| crystal | space group | functional | result | measured |
|---|---|---|---|---|
| KNaO8I2 | R-3m | DFT-PBEsol | effective mass of electrons 0.59 m0 | - |
| rhombohedral Lu2O3 | R-3c, No. 167 | DFT-PBE | mean atomic volume 13.6 Å3/atom | Lu2O3 (I213): volume = 13.94 Å³/atom (diffraction) |